First-principles data

Calculations on HfAs2O7 (P63/m) with HSE06 yield a volume of 17.4 Å³ per atom.
Calculations on triclinic Cs₂TiSnW₂O₈(AsO₄)₂ (P1) with r2SCAN yield a volume of 18.1 Å³ per atom.
With r2SCAN+rVV10, we obtain for monoclinic MgCdZn₂Te₄ (Pm) a volume of 31.0 Å³ per atom.
With r2SCAN+rVV10, we obtain for tetragonal Sr₄PtAs₂ (I4̄2d) a volume of 29.1 Å³ per atom.
Calculations on tetragonal Mg₁₅CoO₁₆ (P4/mmm) with r2SCAN+U yield a volume of 9.3 Å³ per atom.
Calculations on MnCu2 (I4/mmm) with r2SCAN yield a volume of 12.5 Å³ per atom.
Calculations on orthorhombic NaCdSb (Pnma) with r2SCAN yield a volume of 26.9 Å³ per atom.
Calculations on hexagonal SnAs (P6₃/mmc) with r2SCAN+rVV10 yield a volume of 29.3 Å³ per atom.
Calculations on ilmenite TiSnO₃ with MS2 yield a volume of 16.1 Å³ per atom.
Calculations on Re4IrAl2 (I4/mmm) with r2SCAN yield a volume of 14.1 Å³ per atom.
Calculations on tetragonal SrPbIn₄I₈ (I4̄) with r2SCAN+rVV10 yield a volume of 37.7 Å³ per atom.
With r2SCAN+U, we obtain for tetragonal CuBe₂CoO₄ (I4̄) a volume of 8.8 Å³ per atom.
With r2SCAN, we obtain for tetragonal Hf₂CoCuSn₂ (P4̄2c) a volume of 19.0 Å³ per atom.
Calculations on cubic LiPdBe₂ (Fm3̄m) with r2SCAN yield a volume of 10.7 Å³ per atom.
With PBEsol, we obtain for cubic Cr₃Co₂SiN (Fd3̄m) a volume of 10.0 Å³ per atom.
With r2SCAN, we obtain for hexagonal GeTa₅N₄ (P6̄m2) a volume of 11.9 Å³ per atom.
Calculations on G-type Nd₂Si₂O₇ (P2₁/c) with r2SCAN yield a volume of 13.8 Å³ per atom. Measurements on Nd2Si2O7 (P212121) find a volume of 13.84 Å³/atom (diffraction).
Calculations on rhombohedral MgZnSiO₄ (R3) with r2SCAN yield a volume of 12.4 Å³ per atom.
With HSE06, we obtain for MgBe2H6 (P-31m) a volume of 6.8 Å³ per atom.
Calculations on KCu3Au2 (P6/mmm) with r2SCAN yield a volume of 18.0 Å³ per atom.
Calculations on tetragonal LiMg₄HgSi (P4/mmm) with r2SCAN yield a volume of 19.9 Å³ per atom.
With r2SCAN, we obtain for monoclinic GaAl₃Te₆ (Pm) a volume of 32.6 Å³ per atom.
With r2SCAN+rVV10, we obtain for rhombohedral TlBa₄Pb₂InO₁₂ (R3̄) a volume of 15.3 Å³ per atom.
With r2SCAN, we obtain for chalcopyrite CdGeP₂ (I4̄2d) a volume of 22.4 Å³ per atom. Experimentally, it has a volume of 22.15 Å³/atom (diffraction).
With r2SCANh, we obtain for orthorhombic CsGaHf₂O₆ (Immm) a volume of 16.4 Å³ per atom.
Calculations on tetragonal BaCa₂ (I4/mmm) with r2SCAN yield a volume of 50.7 Å³ per atom.
With r2SCAN, we obtain for Ag2MgSiTe4 (Pmn21) a volume of 31.3 Å³ per atom.
Calculations on trigonal NaBaInTe₂ (P3m1) with r2SCAN+rVV10 yield a volume of 39.2 Å³ per atom.
With r2SCAN, we obtain for orthorhombic Tc₁₁Ge (Pmm2) (NM calculation) a volume of 14.2 Å³ per atom.
With r2SCAN, we obtain for orthorhombic BaCaNb₂O₆ (Pmn2₁) a volume of 13.2 Å³ per atom.
With r2SCAN+rVV10, we obtain for Li2W4O8I3Br7 (P-1) a volume of 23.1 Å³ per atom.
Calculations on Li2UP2 (P-3m1) with r2SCAN+rVV10 yield a volume of 18.9 Å³ per atom.